Simulation summary

compound	space group	case	method	result	experimental value
As<sub>2</sub>SeOBr<sub>2</sub>	#6	-	HSE06+D3	volume 25.4 Å³ per atom	-
Ta<sub>2</sub>LiNaO<sub>6</sub>	#146	R3 order with 23% unlike pairs	r2SCAN+D3(BJ)	calculated band gap 2.30 eV	-
C<sub>10</sub>H<sub>5</sub>FN<sub>2</sub>	#2	at 1.5 GPa	r2SCAN+D3(BJ)	lowest optical phonon at the zone centre (negative if imaginary) 54.16 cm⁻¹	-
AgSbS<sub>2</sub> (silver antimony disulfide)	#62	-	LDA	calculated smallest direct gap 1.021 eV	AgSbS2 (miargyrite, monoclinic, Cc): band gap 1.72 eV (powder, diffuse reflectance spectroscopy)
CoTa<sub>2</sub>	#140	-1% biaxial strain in the (110) plane	r²SCAN	lattice constant a 6.088 Å; lattice constant c 4.918 Å; density 15.34 g/cm³; mean distance to the nearest neighbour 2.549 Å; shortest distance from Co to its first shell of neighbours 2.459 Å; longest distance from Co to its first shell of neighbours 2.609 Å	unstrained CoTa2 (I4/mcm): a = 6.116, c = 4.969 Å (diffraction)
Al<sub>3</sub>Co<sub>2</sub>	#139	at 1.5 GPa	PBEsol+SOC	calculated band gap 0.00 eV	-
SnHgAg<sub>2</sub>S<sub>4</sub>	#40	-	SevenNet-l3i5 (machine-learned potential)	volume 25.6 Å³ per atom	-
TiN	P-6m2	-	r²SCAN	volume 9.8 Å³ per atom	TiN (Fm-3m): volume 9.49 Å³/atom (diffraction)